Simulation summary

Task: estimate the DFT-HSE06 result for Sr3Ga2O6 (R-3m).
Answer: calculated VBM–CBM gap 4.42 eV

In experiments on O4 Sc1 V1 (zircon, I41/amd), the bulk modulus is 178 GPa (300 K, high-pressure powder XRD).
Q: What does r2SCAN+U give for O4 Sc1 V1 (P1̄, triclinic)?
A: The bulk elastic modulus is 87 GPa.